Computed values

| formula | symmetry | system | experimental value | functional | remark | result |
|---|---|---|---|---|---|---|
| triclinic Pb₄Cu₄TeSSe₄ | #2 | biaxially strained by +2.4% in the (100) plane, cell otherwise fixed | - | vdW-DF3-opt2 | doubtful: the gap is so narrow that the bands may be crossed or inverted | computed lowest direct band-gap energy E_dir 0.143 eV |
| Cd2Zn4Se3Te3 | P3m1 | - | - | HSE06 | - | computed lowest direct band-gap energy E_dir 0.933 eV |
| ZnLuAlSe4 | I-4 | at 2 GPa | - | HSE06 | - | computed lowest direct band-gap energy E_dir 2.868 eV; median energy of optical transitions 5.689 eV |
| Li2Ta2SeTe3 | P3m1 | - | - | HSE06 | - | computed lowest direct band-gap energy E_dir 1.059 eV; mh* (harmonic average over directions) 0.668 m_e |
| Pb6Ge4Se4TeS5 | Pm | - | - | HSE06 | - | computed lowest direct band-gap energy E_dir 0.779 eV |
| rhombohedral In₂SSe₂ | #160 | - | - | optB88-vdW | doubtful: the gap is so narrow that the bands may be crossed or inverted | computed lowest direct band-gap energy E_dir 0.453 eV |
| orthorhombic cadmium diphosphide | #33 | external pressure of 2 GPa | CdP2 (P43212) at ambient pressure: band gap 2.06 eV (single crystal, 300 K) | HSE06 | - | computed lowest direct band-gap energy E_dir 2.514 eV; mh* (harmonic average over directions) 0.546 m_e |
| In₂Si₂P₃Br₃ | - | 2D sheet | - | GW (G0W0@r2SCAN) | - | computed lowest direct band-gap energy E_dir 3.171 eV |
| tetragonal Pb₂OPo | #129 | - | - | RS-DDH | - | computed lowest direct band-gap energy E_dir 1.026 eV |
| monoclinic mercurous sulphate | #13 | -1.6% axial strain in the [010] direction | - | r2SCAN+D3(BJ) | - | computed lowest direct band-gap energy E_dir 3.080 eV |
| monoclinic tristrontium tungstate | #12 | (010) in-plane biaxial strain of +1% | - | MS2 | - | computed lowest direct band-gap energy E_dir 3.380 eV |
| trigonal BaMg₂P₂O₈ | #147 | biaxially strained by -3% in the (0001) plane, cell otherwise fixed | - | r²SCAN | - | computed lowest direct band-gap energy E_dir 5.719 eV |
| rhombohedral CB₄Cl₆O | #160 | - | - | HSE06+D3 | - | computed lowest direct band-gap energy E_dir 5.484 eV |
| triclinic C₄H₅N₃O₂ | #1 | +1.5% axial strain in the [100] direction | - | r2SCAN+D3(BJ) | - | computed lowest direct band-gap energy E_dir 2.405 eV |
| trigonal Li₂TiN₂ | #164 | - | - | HISS | - | computed lowest direct band-gap energy E_dir 3.221 eV |
| rhombohedral Te₂Se | #160 | external pressure of 1.5 GPa | - | HSE06+D3 | - | computed lowest direct band-gap energy E_dir 0.936 eV |
| trigonal MgCdZn₄O₆ | #156 | - | - | PBE0-1/3 | - | computed lowest direct band-gap energy E_dir 3.222 eV |
| monoclinic Zn₃CdHgSeTe₄ | #6 | ε = +3% along [010], all other strain components zero | - | HSE06 | - | computed lowest direct band-gap energy E_dir 0.743 eV |
| Mg3S2Te | P63mc | - | - | GAM | - | computed lowest direct band-gap energy E_dir 1.659 eV |
| rhombohedral Ag₃AsSe₃ | #161 | (0001) in-plane biaxial strain of +1.5% | - | PBEsol | - | computed lowest direct band-gap energy E_dir 0.818 eV |
| cubic B₄SbAs₃ | #215 | - | - | HSE06 | - | computed lowest direct band-gap energy E_dir 1.837 eV |
| rhombohedral cadmium titanium oxide | - | external pressure of 8 GPa | CdTiO3 (R-3): band gap 4.0 eV (film, 151.04 nm, UV-Vis transmission) | LDA (VWN) | - | computed lowest direct band-gap energy E_dir 3.129 eV |
| rhombohedral lead metastannate | #148 | - | PbSnO3 (Fd-3m): band gap 2.8 eV (powder, UV-vis diffuse reflectance) | HSE06 | - | computed lowest direct band-gap energy E_dir 4.218 eV; median energy of optical transitions 7.527 eV |
| layered perovskite strontium pyroniobate | #36 | ε = -3% along [100], all other strain components zero | unstrained Sr2Nb2O7 (layered perovskite, Cmc21): band gap 3.9 eV | PBEsol | - | computed lowest direct band-gap energy E_dir 3.037 eV |
| CuO2F | C2221 | -1% biaxial strain in the (001) plane | - | HSE06+D3(BJ) | doubtful | computed lowest direct band-gap energy E_dir 0.938 eV |
| alpha-magnesium pyrovanadate | - | -1% axial strain in the [010] direction | - | r2SCANh | - | computed lowest direct band-gap energy E_dir 4.548 eV; elastic strain energy 0.539 meV atom⁻¹; uniaxial normal stress (compression negative) -1.497 GPa |
| CoCl3 | C2/m | - | - | HSE06 | - | computed lowest direct band-gap energy E_dir 3.205 eV; median energy of optical transitions 6.205 eV |
| Bi6S2Te7 | C2/m | -3% biaxial strain in the (100) plane | - | HSE06+D3(BJ) | - | computed lowest direct band-gap energy E_dir 1.012 eV |
| monoclinic In₂WO₆ | #12 | in the Bi₂WO₆ lattice | - | HSE06 | - | computed lowest direct band-gap energy E_dir 2.474 eV |
| alpha-zinc pyrovanadate | #15 | external pressure of 3 GPa | - | HSE06 | - | computed lowest direct band-gap energy E_dir 3.997 eV |
| zinc-blende AlAs | F-43m | - | smallest direct gap 3.03 eV (zincblende, 300 K, excitonic gap, photoluminescence) | GW (G0W0@PBE) | - | computed lowest direct band-gap energy E_dir 2.706 eV |
| LaF3 | P63/mmc | +2% uniaxial strain along [0001] | unstrained LaF3 (P-3c1): band gap 9.7 eV | HSE06 | - | computed lowest direct band-gap energy E_dir 9.629 eV; median energy of optical transitions 14.96 eV |